According to DFT-HSE06, SrFe$_{2}$O$_{4}$ (Imma, No. 74) has a density ρ of 4.916 g cm⁻³, a unit cell dimension a of 6.286 Å, a b of 6.371 Å and a ⟨d⟩ from the Sr site to its 6 NNs of 2.371 Å. At the DFT-PBEsol level, NbMnNiAl (F-43m, No. 216) shows a heat of formation of -0.29 eV per atom. At the SCAN level, ordered Sn$_{0.5625}$Si$_{0.4375}$ (P3m1, No. 156) shows an electronic DOS in a window of about ±0.4 eV centered on the Fermi energy of 0.161 states/eV per atom. At the r²SCANh level, PbSeS (P2/m, No. 10) shows a theoretical minimum direct band gap of 1.280 eV. At the SevenNet-0 (machine-learned potential) level, AgCuZnGeTe$_{4}$ (I-4, No. 82) ((001) biaxial strain, ε = -1%) shows a strain-induced change in total energy of 0.631 meV atom⁻¹ and a ⟨σ$_{∥}$⟩ (tension positive) of -0.334 GPa. When unstrained BaSi2 (Pnma) is measured, the band gap is 1.24 eV (diffuse reflectance). At the DFT-PBEsol level, SrSi2-type BaSi$_{2}$ ((001) biaxial strain, ε = -1.2%) shows a theoretical band gap E$_{g}$ of 0.00 eV. According to DD-r²SCANH, Sr2AgO2Br (R-3m) has a strong-absorption onset (α = 10 μm⁻¹) of 5.410 eV, a R(589 nm) of 8.694 %, an index of refraction at 589 nm of 1.836, an extinction coefficient at 589 nm of 0.000, an index of refraction at 193 nm of 1.690 and an extinction coefficient at 193 nm of 0.435. In the lab, Cu2ZnGeSe4 (tetragonal) shows a density of 5.54 g/cm³ (calculated from lattice parameters). At the DFT-r2SCAN level, wurtz-stannite Cu$_{2}$ZnGeSe$_{4}$ shows a unit cell dimension a of 7.846 Å, a b of 6.834 Å, a length of lattice vector c of 6.502 Å, a density ρ of 5.535 g cm⁻³, an average distance from each atom to its closest neighbor of 2.399 Å and a smallest first-neighbour distance of copper of 2.393 Å. According to DFT-PBEsol, K$_{2}$CO$_{3}$ (P2$_{1}$/m, No. 11) (at the lattice parameters of Ag$_{2}$CO$_{3}$) has an electron effective mass m* of 0.85 m_0. At the DFT-HSE06 level, TiNiCu$_{2}$ (P2$_{1}$/m, No. 11) ((001) biaxial strain, ε = +1%) shows an electronic DOS in a window of about ±0.2 eV centered on the Fermi energy of 0.302 states/eV per atom, a strain-induced change in total energy of 1.925 meV atom⁻¹ and a ⟨σ$_{∥}$⟩ (tension positive) of 2.520 GPa. At the r²SCAN+D3(BJ) level, Pd$_{2}$GeO$_{6}$ (C2/m, No. 12) shows a theoretical minimum direct band gap of 1.812 eV. According to DFT-PBEsol, InAu$_{2}$Sb (P-1, No. 2) has a V/N of 21.4 Å^3/atom. At the DFT-HSE06 level, MgGa$_{2}$Se$_{2}$S$_{2}$ (C2, No. 5) shows a heat of formation of -0.95 eV per atom. At the DFT-PBEsol level, TiZnSn (P63/mmc) shows a heat of formation of -0.16 eV per atom. According to DFT-HSE06, Ag2Al (Cmcm) has a heat of formation of -0.07 eV per atom. According to rVV10, CH$_{8}$N$_{4}$O$_{4}$S (P-1, No. 2) (at p = 0.5 GPa) (remark: doubtful) has an electron effective mass m* of 5.88 m_0. At the DFT-HSE06 level, Ba$_{2}$Sc$_{2}$O$_{5}$ (C2/m, No. 12) shows a theoretical band gap E$_{g}$ of 5.19 eV. Experiment gives HfN (Fm-3m) a formation enthalpy of -369.4 kJ/mol (NaCl type). At the vdW-DF-cx level, rock-salt HfN (Fm-3m, No. 225) (remark: doubtful: it includes the strain energy of another functional's geometry) shows a heat of formation of -2.00 eV per atom. At the DFT (LDA) level, Ti$_{3}$Mo$_{2}$C$_{2}$N$_{3}$ (R3m, No. 160) (remark: doubtful: it includes the strain energy of another functional's geometry) shows a heat of formation of -1.14 eV per atom. At the GFN1-xTB (tight binding) level, ZrPtS$_{4}$ (I4$_{1}$md, No. 109) shows an electronic DOS in a window of about ±0.4 eV centered on the Fermi energy of 0.528 states/eV per atom. At the DFT-r2SCAN level, WTi5ZrN7 (R3m) (remark: doubtful: it includes the strain energy of another functional's geometry) shows a heat of formation of -1.65 eV per atom. According to DFT-r2SCAN, TiCo$_{4}$Al$_{3}$ (I4/mmm, No. 139) (at p = 9 GPa) has a relative volume change of -4.280 %. Experiment gives unstrained CuAlS2 (I-42d) an electron mass of 0.12 m_e (single crystal, exciton reflectivity analysis). At the DFT-PBEsol level, chalcopyrite CuAlS$_{2}$ ((001) biaxial strain, ε = +0.5%) shows an electron effective mass m* of 0.20 m_0. According to SevenNet-l3i5 (machine-learned potential), Rh$_{2}$NiCu$_{2}$Al$_{5}$ (Cm, No. 8) has a V/N of 14.4 Å^3/atom.